Calculated properties

| Formula | Symmetry | System | experiment | Functional | Computed Eg (direct) [eV] |
|---|---|---|---|---|---|
| MgZnHf2O6 | R3 | - | - | HSE06 | 6.386 |
| indium trifluoride | Pm-3m | -3.6% biaxial strain in the (001) plane, other dimensions held | unstrained InF3 (R-3c): band gap = 8.2 eV | WC | 4.799 |
| BST 50/50 | P4/mmm | - | BaSrTi2O6 (alloy, Pm-3m): smallest direct gap = 3.96 eV (film, optical transmittance) | RPBE | 2.029 |
| KAu3S2 | C2/m | - | - | PBE | 1.252 |
| anatase HfO2 | I41/amd | - | HfO2 (monoclinic, P21/c): smallest direct gap = 5.61 eV (powder, 300 K, diffuse reflectance) | PBE0@PBE | 7.299 |
| corundum (aluminum(III) oxide) | - | - | band gap = 8.8 eV (α (sapphire)) | GW (G0W0@PBEsol) | 8.836 |
| Na3H6NbO7 | R3 | on the lattice of Na3H6VO7 | - | r²SCAN | 5.615 |
| Pb2SSe | - | two-dimensional structure, -0.75% biaxial strain in its plane | - | PBE0@PBE | 2.257 |